Calculated properties

compound & symmetry & case & theory & remark & result & observed \\
\hline
NbLaBa2O6 & No. 225 & - & PBEsol & - & volume 16.1 Å³/atom & NbLaBa2O6 (C2/m): volume 15.61 Å³/atom (300 K, diffraction) \\
Mg2SrP2 & No. 164 & - & PBEsol+D3(BJ) & - & hole effective mass (harmonic mean over directions) 0.333 m_e & - \\
Mo2MnAgO8 & No. 13 & - & PBE+U & - & volume 12.4 Å³/atom & - \\
Sn2GeC7 & Imm2 & - & PET-OMat-S (machine-learned potential) & without LO-TO splitting & maximum zone-center phonon frequency (no LO-TO splitting) 1084 cm^-1 & - \\
HfSiO4 (hafnium orthosilicate) & No. 36 & - & PBEsol & - & E_form -3.05 eV per atom & HfSiO4 (I41/amd): formation enthalpy -2050 kJ/mol (powder, 298 K, drop solution calorimetry) \\
MoWS4 & No. 160 & - & PET-OMat-S+D3(BJ) (machine-learned potential) & - & volume 17.5 Å³/atom & - \\
BaP2 & No. 191 & - & LAK & - & electronic DOS in a window of about ±0.2 eV centered on the Fermi energy 0.421 states/eV per atom & - \\
Sc2Ge2Se2S3 & No. 156 & -1% biaxial strain in the (0001) plane & LDA & - & energy difference ΔE with respect to the unstrained lattice 1.778 meV per atom; average in-plane normal stress (+ tensile, − compressive) -1.411 GPa & - \\
AlB2-type niobium diboride & - & at 10 GPa & SevenNet-0 (machine-learned potential) & - & volume 9.1 Å³/atom & - \\
AgInPBr & P2/m & - & PBEsol & without LO-TO splitting & maximum zone-center phonon frequency (no LO-TO splitting) 267 cm^-1 & - \\
ZrAl2PbO6 & No. 123 & at 4 GPa & PBE & - & volume 10.3 Å³/atom & - \\
Zr3GeO8 & No. 12 & - & PBE+rVV10L & - & volume 12.1 Å³/atom & Zr3GeO8 (I-42m): volume 10.91 Å³/atom (diffraction) \\
KLaHf2O6 & Amm2 & - & MACE-MPA-0+D3(BJ) (machine-learned potential) & - & E_form -3.54 eV per atom & - \\
MoWS6 & No. 4 & - & LDA & - & theoretical minimum direct energy gap 1.117 eV & - \\
TiZrBa2O6 & No. 25 & started as Pmm2 & HSE06 & - & theoretical band gap 3.88 eV & TiZrBa2O6 (alloy, Pm-3m): band gap 3.3 eV (diffuse reflectance) \\
Fe2Ba2OS2F2 & No. 139 & -3.6% uniaxial strain along [001], other dimensions held & PBEsol & - & average nearest-neighbor distance 2.385 angstrom; min. S–1NN distance 2.553 angstrom; maximum first-shell bond length around sulfur 2.553 angstrom & - \\
Ga3AlN4 & P3m1 & +1% biaxial strain in the (0001) plane & HSE06@PBE & - & theoretical band gap 3.56 eV & Al0.25Ga0.75N (alloy): optical gap 4.2 eV (film, nanostructure, 10 K, approximate absorption edge, waveguide layer in GaN quantum dot heterostructure, photoluminescence excitation) \\
PdSe (palladium monoselenide) & No. 216 & - & PBE & doubtful: it includes the strain energy of another functional's geometry & energy per atom referenced to the P42/m structure 202.3 meV per atom & - \\
wurtzite aluminium antimonide & - & +1% biaxial strain in the (11-20) plane & PBEsol & - & energy difference ΔE with respect to the unstrained lattice 1.912 meV per atom; average in-plane normal stress (+ tensile, − compressive) 1.069 GPa & - \\
MoWO6 & No. 14 & - & PET-OMAD-S (machine-learned potential) & - & volume 13.3 Å³/atom & - \\
6H-zinc(II) selenide & - & started as P63mc & SevenNet-0+D3(BJ) (machine-learned potential) & - & volume 22.8 Å³/atom & ZnSe (F-43m): volume 22.76 Å³/atom (diffraction) \\
Ni2ScSi2 & No. 139 & - & PBEsol & - & ρ0 × λ (∥ c) 6.343 10⁻¹⁶ Ω m² & - \\
B19 IrW & - & +1.12% shear strain between [001] and [010] & LDA & - & electronic DOS in a window of about ±0.2 eV centered on the Fermi energy 0.627 states/eV per atom; avg. Fermi velocity vF 5.731 10⁵ m/s & - \\
Ti2YKO6 & No. 121 & on the lattice of KYSn2O6 & PBE+U & - & theoretical band gap 2.29 eV & - \\